Simulation summary

[DFT (r2SCAN)] LaCr2Si2C in P4/mmm: cell length a = 4.001 Å, c = 5.435 Å, ρ = 5.938 g/cm3, avg. NN distance rNN = 2.269 Å, average distance from Si to its 14 nearest neighbors = 2.881 Å [measured: a = 4.063, c = 5.43 Å (polycrystal, powder XRD)]